{"formula": "Sc4InAlGa2N8", "sg": "P2/m", "xc": "PET-OMAD-S (machine-learned potential)", "atomic volume [Å3/atom]": 10.7}
{"formula": "WSSe", "sg": "#8", "xc": "r²SCAN+D3(BJ)", "atomic volume [Å3/atom]": 19.3}
{"formula": "baddeleyite-type titania", "sg": "#14", "lab value": "volume = 8.68 Å³/atom (diffraction)", "xc": "DFT-PBE", "atomic volume [Å3/atom]": 10.0}
{"formula": "Co3Ti3Si2Ge", "sg": "#174", "xc": "PET-OMat-S (machine-learned potential)", "atomic volume [Å3/atom]": 13.2}